Simulation summary

InAl(BO₃)₂ [R3̄] by r2SCAN => volume 9.1 Å³/atom
Mn₂Fe₂Al intermetallic [I4/mmm] by r2SCAN => volume 13.0 Å³/atom
Ti₄Mo₂Al₃ intermetallic [P3̄1m] by PBE => volume 16.0 Å³/atom
potassium tetrahydroborate [Fm3̄m] by r2SCAN => volume 12.9 Å³/atom; vs lab value: KBH4 (P42/nmc): volume = 12.01 Å³/atom (diffraction)